* tetragonal CuRuZrSc [P4mm, tetragonal]: PBEsol (remark: doubtful) ⟨vF⟩ 3.706 10⁵ m/s
* tetragonal CdRbAs [P4/nmm, tetragonal]: TPSSh calculated smallest direct gap 0.908 eV
* hexagonal Ca3NBi [P6_3/mmc, hexagonal], on the lattice of Ca3NSb: PBEsol (remark: without LO-TO splitting) highest phonon wavenumber at q = 0 (without LO–TO splitting) 603 cm-1
* tetragonal Al2GaZn2 [I4/mmm, tetragonal]: PET-MAD-S 1.6 (machine-learned potential) lowest optical phonon frequency at Γ (imaginary shown as negative) 32.12 cm-1
* Ag2NiO2 [R-3m]: r²SCAN ΔHf -0.60 eV atom⁻¹
* orthorhombic NiFe3B2 [Fmm2, orthorhombic]: PBEsol+SOC net spin moment 1.03 Bohr magnetons per atom
* K2Ca2BiAs [P4mm], +1.5% biaxial strain in the (001) plane, other dimensions held: r2SCAN+D3(BJ)-ATM ⟨ε∞⟩ 5.777, zero-frequency electronic refractive index (directional average) 2.404
* Al2In2PAs3 [C2/m], +2.4% biaxial strain in the (001) plane: PBEsol average DOS within approximately ±0.2 eV of the Fermi level 0.409 states/eV per atom, energy relative to the unstrained structure 9.598 meV/atom, direction-averaged in-plane stress σip (positive for tension) 3.191 GPa
* monoclinic NbGaO4 [C2/m, monoclinic], +3% biaxial strain in the (010) plane: PBEsol volume 12.9 Å3/atom; vs lab value: unstrained NbGaO4 (C2): volume = 12.59 Å³/atom (diffraction)
* orthorhombic CdCs2S2 [Ibam, orthorhombic]: r2SCAN+D3(BJ)-ATM (remark: doubtful: it includes the strain energy of another functional's geometry) ΔHf -1.26 eV atom⁻¹
* tetragonal CuKCs4O2S [P4/mmm, tetragonal]: r2SCANh calculated VBM–CBM gap 1.91 eV
* rhombohedral Ca2STe [R-3m, rhombohedral]: r²SCAN lattice constant a 4.262 angstrom, c lattice constant 21.07 angstrom, D_calc 3.603 g/cm3, average nearest-neighbor distance ⟨dNN⟩ 2.976 angstrom